| Formula | Space group | System | Theory | Remark | Result | experimental value |
|---|---|---|---|---|---|---|
| Ru4Ag2CuNi5 | Cm | Cm order with 44% unlike pairs | HSE | - | maximum atom-resolved spin moment 2.000 Bohr magnetons | - |
| Co2P2O7 | P21/c | - | LAK | - | maximum atom-resolved spin moment 2.749 Bohr magnetons | - |
| NiTeMoO6 | P2_12_12 | - | r²SCAN+rVV10 | not the ground state | maximum atom-resolved spin moment 1.693 Bohr magnetons | - |
| NiTa2O6 | Cmmm | - | DFT-LDA | not the ground state | maximum atom-resolved spin moment 1.506 Bohr magnetons | NiTa2O6 (P42/mnm): ordered moment = 1.93 μB (for Ni, at 2 K, by neutron diffraction, on a powder) |
| ilmenite NiTiO3 | R-3 | at 8 GPa | WC | - | maximum atom-resolved spin moment 1.510 Bohr magnetons | NiTiO3 (ilmenite, R-3) at ambient pressure: ordered moment = 2.25 μB (for Ni) |
| LiVBr4 | P2/m | spins up-up-down | HSE | - | maximum atom-resolved spin moment 1.859 Bohr magnetons; energy with respect to the calculation started from parallel spins 2.454 meV per V atom | - |
| HfZrMoTiO8 | P222 | - | HSE | - | maximum atom-resolved spin moment 1.229 Bohr magnetons | - |
| Ce2PdPt5Al4 | Cmmm | on the lattice of Ca2PdPt5Al4 | rev-vdW-DF2+SOC | - | maximum atom-resolved spin moment 0.670 Bohr magnetons; largest absolute orbital contribution to an atom's magnetic moment 0.762 Bohr magnetons | - |
| SnZrVS6 | P3m1 | - | DFT-LDA | - | maximum atom-resolved spin moment 1.055 Bohr magnetons | - |
| TaNbVO6 | Cm | spins parallel | HSE | - | maximum atom-resolved spin moment 2.618 Bohr magnetons | - |
| MgMnF6 | P312 | - | WC | - | maximum atom-resolved spin moment 2.664 Bohr magnetons; magnetocrystalline anisotropy energy (MAE, easy axis positive) -0.009 meV/atom; magnetocrystalline anisotropy energy density (positive for an easy axis) -0.130 MJ/m³; mL (most magnetic element) -0.013 Bohr magnetons | - |
| MnCoSn2 | P6/mmm | spins 120° order | GGA-PBEsol | - | maximum atom-resolved spin moment 2.191 Bohr magnetons; electronic DOS in a window of about ±0.4 eV centered on the Fermi energy 0.922 states/eV per atom | - |
| FeHfF6 | R-3 | - | HSE | - | maximum atom-resolved spin moment 3.753 Bohr magnetons | - |
| TiVO4 | Pmc21 | - | HSEsol | - | maximum atom-resolved spin moment 0.825 Bohr magnetons | - |
| beta-Mn2V2O7 | C2/m | -2.4% biaxial strain in the (001) plane, other dimensions held | GGA-PBEsol | doubtful: it relaxed to a cell whose proportions differ from the given one's by over 8% | maximum atom-resolved spin moment 3.717 Bohr magnetons; E_strained − E_unstrained 11.61 meV/atom; mean in-plane normal stress in the tension-positive convention -6.872 GPa | unstrained Mn2V2O7 (alpha, triclinic, P-1): ordered moment = 5.19 μB (single crystal, for Mn, 4 K, single-crystal neutron diffraction refinement) |
| Cu2CrGaO4 | P-3m1 | spins up-up-down | GGA-PBEsol | - | maximum atom-resolved spin moment 2.749 Bohr magnetons; total energy with respect to the solution started from parallel spins -30.28 meV per Cr atom | - |